{"compound": "Al1 N1", "space_group": "Fm3̄m", "method": "GGA-PBEsol", "calculated smallest direct gap [eV]": 5.670, "experimental value": "Al1 N1 (F-43m): smallest direct gap 5.93 eV (film, spectroscopic ellipsometry)"}
{"compound": "Al1 Cu2 Pt2", "space_group": "I4/mmm", "method": "GGA-PBEsol", "remark": "doubtful: it includes the strain energy of another functional's geometry", "formation energy [eV per atom]": -0.51}
{"compound": "Al1 Ga2 Sb3", "space_group": "I4̄m2", "method": "GW (G0W0@PBE)", "calculated band gap [eV]": 1.05}
{"compound": "Hf1 O8 Ti1 Zr2", "space_group": "P2", "system": "under 6 GPa", "method": "GGA-PBE", "remark": "doubtful", "hole mass (harmonic mean over directions) [m_e]": 2.598}